DFT (r2SCAN) predicts that cubic Cs2KAgF6 [Fm-3m, no. 225] has a cell volume per atom of 19.5 Å³/atom. In experiments on it, the volume is 19.31 Å³/atom (diffraction).
DFT-PBE gives KNbF6 [Fm-3m] a crystallographic density Dx of 2.08 g/cm3 and a cohesive energy of 5.04 eV per atom.